Task: estimate the PBEsol result for a (10$\bar{1}$0)-oriented film of Au4 Mg3 Y2 (about 8 Å thick (on the ordered crystal's own axes)).
Answer: lattice parameter a 4.726 Å, cell parameter along the b axis 9.495 Å, mean nearest-neighbour distance 2.755 Å and height difference Δz between the highest and lowest atoms 6.586 Å

Q: What does r2SCAN give for La4Au2Ag3 (P-3m1)?
A: The lattice parameter a is 5.156 Å, the unit cell dimension c is 10.10 Å, the theoretical density is 9.095 g/cc, the mean nearest-neighbour distance is 3.068 Å and the smallest interatomic separation is 2.983 Å.

Task: estimate the r2SCAN result for Ti$_\text{Zn}$ in kesterite Cu$_{2}$ZnSnS$_{4}$ (1 in 5).
Answer: lattice parameter a 5.411 Å, unit cell dimension c 10.94 Å, ⟨d$_{NN}$⟩ (dopant site, 4-fold coordination) 2.318 Å and relative change in mean atomic volume 1.008 %

Task: estimate the r2SCAN result for Mg2Pd4In3 (P-3m1).
Answer: lattice parameter a 4.570 Å, unit cell dimension c 8.686 Å, theoretical density 8.655 g/cc, mean nearest-neighbour distance 2.739 Å and smallest interatomic separation 2.720 Å

Task: estimate the r2SCAN result for Heusler HfCu$_{2}$Al (Fm$\bar{3}$m, #225).
Answer: lattice parameter a 6.160 Å
Measurements on it find a = 6.172 Å.

Q: What does HSE06 give for Cd2 Mg1 S1 Se2 (Imm2, #44)?
A: The lattice parameter a is 4.233 Å, the cell parameter along the b axis is 12.73 Å, the unit cell dimension c is 5.968 Å, the theoretical density is 4.536 g/cc, the mean nearest-neighbour distance is 2.538 Å and the smallest interatomic separation is 2.480 Å.

Task: estimate the r2SCAN result for Hf2 Zr7 (P$\bar{6}$2m, #189).
Answer: lattice parameter a 8.735 Å and unit cell dimension c 3.147 Å

Task: estimate the r2SCAN result for Li$_\text{Mg}$ (next to 10 Mg and 2 Sb) in Mg14 Sb1 Si1 (P$\bar{6}$m2, #187) (2.38% Li).
Answer: lattice parameter a 6.229 Å, unit cell dimension c 10.27 Å, ⟨d$_{NN}$⟩ (dopant site, 12-fold coordination) 3.129 Å and relative change in mean atomic volume -0.396 %